Simulation summary

Task: estimate the GLLB-SC result for a freestanding sheet of ordered SnS₀.₅Se₀.₅.
Answer: calculated direct band gap 1.868 eV

Q: What does HSE06@PBE give for rutile-type ZrO₂ in P4₂/mnm (+1% biaxial strain in the (001) plane)?
A: The calculated direct band gap is 5.605 eV.
Experimentally, unstrained ZrO2 (monoclinic, P21/c) has a smallest direct gap of 5.3 eV (electron energy loss spectroscopy).

Task: estimate the HSEsol result for ZnBi2TiO6 in R3.
Answer: calculated direct band gap 4.010 eV

Task: estimate the DFT (r2SCAN) result for ordered Mg₀.₆₂₅Zn₀.₃₇₅O in R3m.
Answer: calculated direct band gap 3.102 eV